Computed values

trigonal InGa2Al3Sb6 [P3m1], +2% biaxial strain in the (11-20) plane | PET-MAD-S 1.6+D3(BJ) (machine-learned potential) (remark: without LO-TO splitting) | maximum zone-center phonon frequency (no LO-TO splitting) 315 cm-1
ScHgZnAl [F-43m] | DFT (PBEsol) (remark: without LO-TO splitting) | maximum zone-center phonon frequency (no LO-TO splitting) 197 cm-1
tetragonal La3AuZn2 [P4/mmm] | PET-OMAD-S (machine-learned potential) (remark: doubtful: it relaxed to a cell whose proportions differ from the given one's by over 8%; without LO-TO splitting) | maximum zone-center phonon frequency (no LO-TO splitting) 119 cm-1
tetragonal LaIrSb [I4_1md] | MACE-MPA-0 (machine-learned potential) (remark: without LO-TO splitting) | maximum zone-center phonon frequency (no LO-TO splitting) 179 cm-1
orthorhombic ordered Ga0.5Al0.5BN2 [Amm2], -2.25% biaxial strain in the (001) plane | DFT (r2SCAN) (remark: without LO-TO splitting) | maximum zone-center phonon frequency (no LO-TO splitting) 982 cm-1
tetragonal LaScGa2 [P4/mmm] | optB88-vdW (remark: without LO-TO splitting) | maximum zone-center phonon frequency (no LO-TO splitting) 190 cm-1
ScIn2AlO6 [C2/m] | SG4 (remark: without LO-TO splitting) | maximum zone-center phonon frequency (no LO-TO splitting) 693 cm-1
rhombohedral platinum (Pt) [R-3m] | DFT (LDA) (remark: without LO-TO splitting) | maximum zone-center phonon frequency (no LO-TO splitting) 171 cm-1
triclinic seleninyl fluoride (SeOF2) [P1], at 3 GPa | DFT (LDA) (remark: without LO-TO splitting) | maximum zone-center phonon frequency (no LO-TO splitting) 829 cm-1
orthorhombic In2Ga3BAs6 [Pmm2] | PET-OMat-S (machine-learned potential) (remark: without LO-TO splitting) | maximum zone-center phonon frequency (no LO-TO splitting) 524 cm-1
cubic HfVF6 [Fm-3m], on the lattice of HfNbF6 | DFT (PBEsol) (remark: without LO-TO splitting) | maximum zone-center phonon frequency (no LO-TO splitting) 578 cm-1
AuSnBi [F-43m] | DFT (r2SCAN) (remark: without LO-TO splitting) | maximum zone-center phonon frequency (no LO-TO splitting) 88 cm-1
tetragonal sodium yttrium oxide (NaYO2) [I4_1/amd] | DFT (PBEsol) (remark: without LO-TO splitting) | maximum zone-center phonon frequency (no LO-TO splitting) 417 cm-1
tetragonal GaAl6As7 [I-4m2] | DFT (r2SCAN) (remark: without LO-TO splitting) | maximum zone-center phonon frequency (no LO-TO splitting) 397 cm-1
BaSi2 [P4332], +1.2% biaxial strain in the (001) plane | PBEsol+D3(BJ)-ATM+SOC (remark: without LO-TO splitting) | maximum zone-center phonon frequency (no LO-TO splitting) 389 cm-1 [expt.: BaSi2 (orthorhombic, Pnma): highest zone-centre phonon = 486 cm⁻¹ (film, Raman microscopy)]
orthorhombic Mg3O2Se [Immm] | SevenNet-0 (machine-learned potential) (remark: without LO-TO splitting) | maximum zone-center phonon frequency (no LO-TO splitting) 365 cm-1
wolframite-type zinc tungstate, -2% uniaxial strain along [010] | DFT (r2SCAN) (remark: without LO-TO splitting) | maximum zone-center phonon frequency (no LO-TO splitting) 905 cm-1 [expt.: unstrained ZnWO4 (P2/c): highest zone-centre phonon = 906 cm⁻¹ (Raman spectroscopy)]
orthorhombic Ti2Cr [Cmcm] | hybrid DFT (HSE06) (remark: without LO-TO splitting) | maximum zone-center phonon frequency (no LO-TO splitting) 325 cm-1
trigonal Sr3Li2Mg2P4 [P-3m1] | DFT (r2SCAN) (remark: without LO-TO splitting) | maximum zone-center phonon frequency (no LO-TO splitting) 421 cm-1
InGa3P2As2 [P3m1], at 1 GPa | DFT (PBEsol) (remark: without LO-TO splitting) | maximum zone-center phonon frequency (no LO-TO splitting) 368 cm-1
L12-ordered Ni3Co, +0.8% biaxial strain in the (001) plane | PET-OMat-S (machine-learned potential) (remark: without LO-TO splitting) | maximum zone-center phonon frequency (no LO-TO splitting) 274 cm-1
rhombohedral ordered PbSe0.8Te0.2 [R-3m] | SevenNet-0 (machine-learned potential) (remark: without LO-TO splitting) | maximum zone-center phonon frequency (no LO-TO splitting) 136 cm-1
monoclinic SrCaMgSe3 [C2/c] | DFT (PBEsol) (remark: without LO-TO splitting) | maximum zone-center phonon frequency (no LO-TO splitting) 248 cm-1
zinc-blende ZnSe [F-43m], +3% uniaxial strain along [001] | SOGGA (remark: without LO-TO splitting) | maximum zone-center phonon frequency (no LO-TO splitting) 212 cm-1 [expt.: unstrained ZnSe (zinc blende, F-43m): highest zone-centre phonon = 205 cm⁻¹ (powder, 300 K, Raman scattering)]
trigonal Ca2YS3 [P-3m1] | DFT (r2SCAN) (remark: without LO-TO splitting) | maximum zone-center phonon frequency (no LO-TO splitting) 308 cm-1
alpha-germanium telluride, +1.5% shear strain between [0001] and [1-100] | hybrid DFT (HSE06) (remark: doubtful: the differences between the cells may be largely numerical noise or rounding; without LO-TO splitting) | maximum zone-center phonon frequency (no LO-TO splitting) 156 cm-1 [expt.: unstrained GeTe (rhombohedral ferroelectric, R3m): highest zone-centre phonon = 127 cm⁻¹ (Raman scattering)]
trigonal KGeAs [P3m1] | PBEsol+D3 (remark: without LO-TO splitting) | maximum zone-center phonon frequency (no LO-TO splitting) 262 cm-1
tetragonal HfIn2Al [I-4m2] | AM05 (remark: without LO-TO splitting) | maximum zone-center phonon frequency (no LO-TO splitting) 228 cm-1
HfCu2 [P6/mmm], +0.75% biaxial strain in the (0001) plane | DFT (PBEsol) (remark: without LO-TO splitting) | maximum zone-center phonon frequency (no LO-TO splitting) 237 cm-1
trigonal Sn3Ge8Pb [P3m1], -1.5% biaxial strain in the (11-20) plane | DFT (r2SCAN) (remark: without LO-TO splitting) | maximum zone-center phonon frequency (no LO-TO splitting) 273 cm-1
tetragonal BaYF5 [P4/mmm], -2.25% biaxial strain in the (001) plane, other dimensions held | r2SCAN+D3(BJ) (remark: without LO-TO splitting) | maximum zone-center phonon frequency (no LO-TO splitting) 455 cm-1
orthorhombic TiRu3Al2 [Cmmm] | DFT (PBEsol) (remark: without LO-TO splitting) | maximum zone-center phonon frequency (no LO-TO splitting) 345 cm-1